First-principles data

Nb₂TiVSi₄ in #25; DFT-PBEsol; lattice parameter a 3.270 Å; b-axis length 7.792 Å; unit-cell edge length c 4.603 Å; ρ 5.619 g cm⁻³; avg. NN distance r_NN 2.557 Å; mean bond length at the Nb site for 10-fold coordination 2.733 Å
TaNb₅C₃N₃ in #157, 1 + 1 superlattice; SevenNet-0 (machine-learned potential); Debye characteristic temperature from elastic data 493.9 K
hcp Mg in P63/mmc; DFT-PBE; average volume per atom 22.8 Å³ per atom; vs measured: volume = 23.79 Å³/atom (diffraction)
TiPd₂NiSi₄ in #6; DFT-PBEsol (remark: doubtful: the average over energy may be far from the value at the Fermi level itself, and can even change the other way); electronic density of states near the Fermi level (within about 0.4 eV) 0.517 states/eV per atom
GeBiSbSe₄, 2D slab, two layers, turned 180°, Se over Se; rev-vdW-DF2; lattice parameter a 4.036 Å; avg. NN distance r_NN 2.805 Å; distance between the outermost atomic planes 24.68 Å; center-to-center interlayer distance 14.12 Å
MnNiSeTe in #156; revTPSS (remark: doubtful); electronic density of states near the Fermi level (within about 0.4 eV) 0.431 states/eV per atom; degree of spin polarisation around E_F 35.14 %; maximum spin magnetic moment on a single atom 3.880 μ_B
ScTaRuFe in #99; DFT-PBEsol; lattice parameter a 3.089 Å; unit-cell edge length c 6.242 Å; ρ 10.67 g cm⁻³; avg. NN distance r_NN 2.648 Å; mean bond length at the Ta site for 8-fold coordination 2.635 Å
ordered AlP₀.₅Sb₀.₅ in #160; PW91 (remark: doubtful: it includes the strain energy of another functional's geometry); ΔH_f -0.36 eV atom⁻¹
Hf₂S₂TeSe in #156, 1 + 1 superlattice; PBE+D3(BJ); average volume per atom 23.9 Å³ per atom
rock-salt BaSe in #225; DFT-PBEsol; ρ 5.058 g cm⁻³; avg. NN distance r_NN 3.287 Å; lattice parameter a 6.574 Å; mean bond length at the Se site for 6-fold coordination 3.287 Å; vs measured: density = 5.02 g/cm³ (B1), a = 6.6 Å
B2 LiAg; DFT-PBEsol; K_0 49 GPa
Ni2InSb in Pmn21; DFT (LDA) (remark: doubtful: it relaxed to a cell whose proportions differ from the given one's by over 8%); electronic density of states near the Fermi level (within about 0.4 eV) 0.372 states/eV per atom